{"compound": "KScBi₂O₆", "space_group": "R3", "method": "PBEsol", "remark": "doubtful", "mean electronic dielectric constant ε_∞": 7.969, "mean long-wavelength refractive index": 2.823}
{"compound": "Hf3Pt2NiSi3", "space_group": "P3m1", "method": "PET-OMat-S (machine-learned potential)", "remark": "without LO-TO splitting", "ω_max(Γ) [cm-1]": 302}
{"compound": "Sn₆Si₃C", "space_group": "R3m", "method": "PET-MAD-S 1.6 (machine-learned potential)", "bulk modulus B_0 [GPa]": 57}
{"compound": "yttrium orthoscandate", "space_group": "Pnma", "system": "uniaxially strained by +1.5% along [100]", "method": "PBEsol", "V/N [Å³ per atom]": 12.2}
{"compound": "ditantalum pentoxide", "space_group": "C2/m", "system": "biaxial ε_∥ = -2.25%, (010) plane", "method": "SevenNet-l3i5 (machine-learned potential)", "V/N [Å³ per atom]": 18.1, "experimental value": "unstrained Ta2O5 (Pmmm): volume 12.73 Å³/atom (diffraction)"}
{"compound": "NpAs", "space_group": "Fm-3m", "method": "SCAN+rVV10", "N(E) within ~0.2 eV of E_F [states/eV per atom]": 4.854, "mean Fermi speed [10⁵ m/s]": 0.520, "spin polarization near the Fermi level [%]": 98.04, "maximum local spin moment [μ_B]": 3.896, "experimental value": "ordered moment 2.5 μB (NaCl type, single crystal, for Np, field-induced ferromagnetic state at 50 kOe, neutron diffraction)"}
{"compound": "Ba₂PdS", "space_group": "P4/mmm", "method": "HSE12s", "remark": "doubtful: it includes the strain energy of another functional's geometry", "ΔE vs. R3̄m order [meV per atom]": -4.783}
{"compound": "Gd₂ZnBi₂", "space_group": "Ibam", "method": "PBE+U", "magnetic moment [μB/atom]": 2.93}
{"compound": "MoCo2Cu", "space_group": "I4/mmm", "method": "MACE-MPA-0 (machine-learned potential)", "C44 [GPa]": 142.0, "ν_VRH": 0.298, "isotropic aggregate V_P [km s⁻¹]": 6.348, "aggregate shear-wave velocity V_S [km s⁻¹]": 3.406, "Θ_D (elastic) [K]": 495.5}
{"compound": "HfTi₂PdNi₃P₄", "space_group": "Pm", "method": "PET-MAD-S 1.6 (machine-learned potential)", "V/N [Å³ per atom]": 14.2}
{"compound": "Pb₂SiGe₂", "space_group": "R3m", "method": "PET-OMat-S (machine-learned potential)", "enthalpy of formation [eV/atom]": 0.26}
{"compound": "boron monoselenide", "space_group": "P6₃/mmc", "method": "PET-OMat-S (machine-learned potential)", "remark": "doubtful: it includes the strain energy of another functional's geometry", "enthalpy of formation [eV/atom]": 1.08}